First-principles data

1. lithium aluminum telluride (P3m1, no. 156): DFT (r2SCAN) calculated band gap 0.73 eV
2. Rb<sub>2</sub>FeI<sub>4</sub> (P2<sub>1</sub>, no. 4): DFT (r2SCAN) energy of formation -1.15 eV per atom
3. ilmenite-type MnIrO<sub>3</sub>: r2SCAN+U largest atomic moment 3.95 μB, magnetisation 0.84 T, lead of parallel spins over the best other order 48 meV per magnetic atom
4. Lu<sub>2</sub>MoO<sub>6</sub> (I-42m, no. 121): DFT (r2SCAN) volume 13.6 Å³ per atom
5. SrLaZnTaO<sub>6</sub> (F-43m, no. 216): DD-r2SCANH with spin-orbit coupling calculated band gap 5.56 eV
6. SrNpO<sub>4</sub> (R-3m, no. 166): DFT (PBE) net moment 0.17 μB per atom
7. lithium beryllium phosphate (I-4, no. 82): DFT (r2SCAN) calculated band gap 7.41 eV
8. Fe<sub>2</sub>Mo<sub>3</sub>O<sub>8</sub> (R3m, no. 160): r2SCAN+U largest atomic moment 3.43 μB, magnetisation 0.00 T, lead of parallel spins over the best other order -13 meV per magnetic atom [observed: Fe2Mo3O8 (hexagonal polar, P63mc): ordered moment = 4.61 μB (for Fe, 1.7 K, neutron powder diffraction)]